Relaxed structures from a DFT study of AlAs (F-43m) with O on 1.56% of the As sites (3.4×10²⁰ cm⁻³); periodic array of neutral dopants, at the undoped r2SCAN lattice

They can include metastable forms, forms that only their symmetry keeps from distorting, and reference structures, such as a clean host or a free molecule. Many lattices were held, and may come from another functional.

A doped cell (64 Al, 63 As and 1 O atoms, net moment 1 μB), relaxed in r2SCAN on the undoped crystal's lattice:
128
Lattice="0 11.3574 11.3574 11.3574 0 11.3574 11.3574 11.3574 0" pbc="T T T"
As 1.407 1.31 1.296
As 10.048 9.951 1.296
As 4.248 4.259 1.409
As 7.098 7.109 1.409
Al 0.015 2.785 2.79
Al 5.669 2.843 2.829
Al 8.514 5.689 2.829
Al 8.573 11.342 2.79
As 4.24 1.422 4.24
As 7.085 4.272 4.246
As 9.935 7.117 4.24
As 1.403 4.261 4.257
As 4.248 7.109 4.259
As 12.782 9.933 4.252
As 7.097 9.954 4.257
As 9.948 12.767 4.251
Al 5.663 0.003 5.665
Al 2.833 2.846 5.672
Al 8.502 2.855 5.663
Al 0.015 5.728 5.733
Al 5.669 5.689 5.675
Al 11.355 5.694 5.665
Al 2.834 8.523 5.695
Al 8.512 8.525 5.672
Al 5.629 11.342 5.733
Al 11.364 11.351 5.676
Al 8.524 14.19 5.685
As 7.068 1.443 7.075
As 4.24 4.278 7.096
As 9.915 4.29 7.075
As 7.079 7.118 7.096
As 12.777 7.099 7.097
As 9.936 9.939 7.097
As 15.616 9.938 7.097
As 7.09 12.767 7.108
As 12.776 12.779 7.097
As 9.948 15.624 7.108
As 1.407 7.222 7.208
As 4.136 9.951 7.208
Al 8.492 0.03 8.488
Al 5.663 2.854 8.515
Al 11.327 2.866 8.488
Al 2.835 5.706 8.532
Al 8.504 5.694 8.515
Al 14.192 5.676 8.52
Al 5.651 8.522 8.532
Al 11.356 8.519 8.516
Al 17.039 8.523 8.52
Al 8.516 11.351 8.525
Al 14.196 11.359 8.516
Al 5.629 14.142 8.534
Al 11.364 14.199 8.525
Al 8.573 17.085 8.534
O 1.012 10.346 9.53
As 9.953 1.404 9.901
As 7.122 4.235 9.935
As 12.769 4.252 9.93
As 9.936 7.099 9.938
As 15.616 7.099 9.935
As 7.091 9.933 9.942
As 12.776 9.938 9.937
As 18.462 9.945 9.93
As 4.136 12.667 9.925
As 9.936 12.779 9.937
As 15.616 12.779 9.938
As 7.097 15.618 9.921
As 12.782 15.624 9.942
As 10.048 18.579 9.925
As 4.295 7.063 9.964
Al 8.546 2.811 11.356
Al 11.36 5.676 11.353
Al 8.516 8.515 11.361
Al 14.197 8.518 11.357
Al 5.651 11.343 11.354
Al 11.356 11.359 11.357
Al 17.039 11.355 11.353
Al 2.834 14.181 11.352
Al 8.512 14.203 11.351
Al 14.2 14.199 11.361
Al 17.07 17.002 11.379
Al 11.371 17.064 11.354
Al 14.258 19.814 11.419
Al 8.534 19.881 11.352
As 9.952 4.245 12.774
As 7.12 7.082 12.794
As 12.774 7.099 12.776
As 4.295 9.911 12.813
As 9.936 9.938 12.776
As 15.616 9.941 12.776
As 7.079 12.78 12.758
As 12.777 12.779 12.776
As 18.47 12.763 12.774
As 9.935 15.636 12.758
As 15.633 15.595 12.794
As 12.804 18.42 12.813
Al 14.19 5.678 14.198
Al 11.36 8.523 14.199
Al 17.037 8.525 14.198
Al 2.835 11.343 14.169
Al 8.504 11.36 14.181
Al 14.192 11.355 14.199
Al 11.355 14.211 14.181
Al 17.051 14.174 14.212
Al 14.218 17.002 14.231
Al 19.898 17.021 14.212
Al 11.371 19.879 14.169
Al 17.07 19.854 14.231
As 9.952 7.101 15.63
As 7.122 9.94 15.641
As 12.769 9.945 15.623
As 9.915 12.8 15.586
As 15.614 12.763 15.63
As 12.775 15.592 15.641
As 18.465 15.607 15.626
As 15.633 18.439 15.638
Al 11.327 11.387 17.01
Al 14.2 19.872 17.034
Al 8.546 8.519 17.064
Al 14.196 14.169 17.064
Al 17.051 17.021 17.059
As 9.953 9.974 18.471
As 12.741 12.762 18.471
As 15.614 15.603 18.47
As 18.47 18.458 18.47
Al 11.51 8.87 20.028
Al 13.845 11.205 20.028
Al 11.51 11.205 22.363
Al 17.037 17.035 22.708
